Calculated properties

formula	space group	case	functional	remark	result	experimental value
trigonal Cs₄Au₆S₅	#157	+1.5% uniaxial strain along [0001], other dimensions held	r²SCAN	-	lowest optical phonon at the zone centre (negative if imaginary) 22.99 cm⁻¹; mean electronic relative permittivity 4.078; long-wavelength refractive index (mean over directions) 2.019; birefringence (extraordinary less ordinary index) -0.253	-
rhombohedral Ni₄GeSi₃	#146	+2.4% biaxial strain in the (0001) plane	r²SCAN	-	density of states within about 0.2 eV of the Fermi level 0.331 states/eV per atom; energy relative to the unstrained cell 10.22 meV/atom; mean in-plane stress, positive in tension 5.558 GPa	-
tetragonal CdIn₂SiO₆	#87	on the lattice of MgIn2SiO6	HSE06	-	calculated smallest direct gap 1.794 eV	-
trigonal Cd₂AsCl	#156	-	PBEsol+D3(BJ)	doubtful: it relaxed to a cell whose proportions differ from the given one's by over 8%	shear modulus (Hill average) 2.96 GPa; Young's modulus (Hill average) 8.56 GPa; elastic constant C11 60.39 GPa; elastic constant C12 57.43 GPa; elastic constant C13 23.55 GPa; elastic constant C33 17.19 GPa	-
tetragonal Ba₃ZrHf₂O₉	#123	+1% biaxial strain in the (001) plane, other dimensions held	HSE06@PBE	-	calculated smallest direct gap 5.356 eV	-
hexagonal CsCdBr₃	#194	+1% uniaxial strain along [0001], other dimensions held	r²SCAN	-	calculated smallest direct gap 3.396 eV	unstrained CsCdBr3 (P63/mmc): optical gap = 4.1 eV (experimental value quoted from earlier work)
Ti4CrFe2Co	R3m	-	PBE	-	volume 13.1 Å³/atom	-
Sc5AlN6	P31m	-	PET-OMat-S (machine-learned potential)	-	lowest optical phonon at the zone centre (negative if imaginary) 208.4 cm⁻¹	-